At the optB88-vdW level, MgMoN2 (P63/mmc) (-1.5% biaxial strain in the (10-10) plane) shows a computed direct band gap of 1.472 eV.
At the DFT (PBEsol) level, 1T-titanium diselenide shows a mean density of states in a window of roughly ±0.2 eV centred on E_F of 0.322 states/eV per atom and a mean magnitude of the group velocity on the Fermi surface of 3.672 10⁵ m/s.
At the SOGGA level, W2Ca3O9 (R-3m) shows a cell volume per atom of 11.8 Å^3/atom.
At the SG4 level, LaTaO4 (Cmc21) (+3% biaxial strain in the (100) plane) shows an E_strain of 14.28 meV atom⁻¹ and an average in-plane stress (tensile positive) of 5.640 GPa.
According to DFT (PBEsol), vanadium (P6/mmm) has a cell volume per atom of 13.1 Å^3/atom. Experimentally, V (Im-3m) has a volume of 13.86 Å³/atom (diffraction).
At the HSE06 hybrid DFT level, scandium phosphate (P21/c) (in the ScSbO4 lattice) shows a computed direct band gap of 4.071 eV.
At the DFT (PBEsol) level, VHf3C2N2 (P4mm) shows a lowest zone-center optical phonon frequency (negative if imaginary) of 76.16 cm-1.
At the HSE06 hybrid DFT level, hexagonal FeInO3 (remark: not the ground state) shows a lowest zone-center optical phonon frequency (negative if imaginary) of 80.39 cm-1.
At the PET-OMAD-S (machine-learned potential) level, ordered Hg0.75Cd0.25S (P-43m) shows an enthalpy of formation of -0.30 eV/atom.
According to DFT (PBEsol), Cd3S2Se (P63mc) has a cell volume per atom of 25.8 Å^3/atom.
According to DFT-LDA, LuH2Br (R-3m) has a cell volume per atom of 13.7 Å^3/atom.
According to N12, Nb2Ti (I4/mmm) has a cell volume per atom of 17.3 Å^3/atom.
At the r2SCAN meta-GGA level, zinc-blende aluminum arsenide (F-43m) ((111) plane strained biaxially by +0.5%) shows a cell volume per atom of 23.0 Å^3/atom. Experimentally, unstrained AlAs (F-43m) has a volume of 22.67 Å³/atom (diffraction).
According to PET-OMat-S+D3(BJ) (machine-learned potential), MgNaSb (P4/nmm) has an average lattice thermal conductivity at 300 K of 2.626 W m⁻¹ K⁻¹, a κ_L (⊥ c, 300 K) of 3.089 W m⁻¹ K⁻¹, a κ_ph ∥ c at 300 K of 1.700 W m⁻¹ K⁻¹ and a directionally averaged lattice thermal conductivity at 300 K without isotope scattering of 2.695 W m⁻¹ K⁻¹.
At the r2SCAN meta-GGA level, AuAg2Zn (C2/m) shows an a of 5.613 Å, a b-axis length of 5.616 Å, a unit-cell edge length c of 4.189 Å, a ρ_calc of 12.02 g cm⁻³, a mean nearest-neighbour distance of 2.806 Å and an average bond length from Au to its 12 closest atoms of 2.860 Å.
At the DFT-LDA level, BeRbCl3 (Cmc21) shows a computed direct band gap of 4.929 eV.
According to HSE06+BSE, cotunnite (PbCl2) (Pnma) has an index of refraction n at a wavelength of 589 nm accounting for electron-hole attraction of 2.484. Experimentally, it has a refractive index of 2.2 (cotunnite, at 589 nm).
At the r2SCAN+rVV10 level, ordered HfSSe0.5Te0.5 (P3m1) shows an enthalpy of formation of -1.55 eV/atom.
According to DFT (PBEsol), MgNa2Cl4 (Cmmm) has a frequency of the highest optical mode at Γ in the computed cell of 305.1 cm-1.
At the optB88-vdW level, ordered Zr0.25Ti0.75TaSi (I4mm) shows a mean density of states in a window of roughly ±0.4 eV centred on E_F of 0.564 states/eV per atom.
According to HSE06 hybrid DFT, Cs4FrHBr4 (I4/m) (uniaxially strained by +1.5% along [100]) has a unit-cell edge length c of 7.250 Å, a ρ_calc of 3.726 g cm⁻³, a mean nearest-neighbour distance of 3.523 Å, a smallest first-neighbour distance of cesium of 3.412 Å, a longest center-to-vertex distance in the Cs coordination polyhedron of 3.821 Å and a mean ε_trans of -0.362 %.
According to r2SCAN+D3(BJ), HfSnSSe3 (P3m1) (at 4 GPa) has a computed E_gap of 0.43 eV.
At the LDA+U level, Na2Ti2O5 (C2/m) shows a computed direct band gap of 3.354 eV.
According to GFN1-xTB (tight binding), dititanium nitride (Cmcm) (remark: doubtful: it relaxed to a cell whose proportions differ from the given one's by over 8%) has a cell volume per atom of 12.1 Å^3/atom. Experimentally, Ti2N (I41/amd) has a volume of 12.58 Å³/atom (diffraction).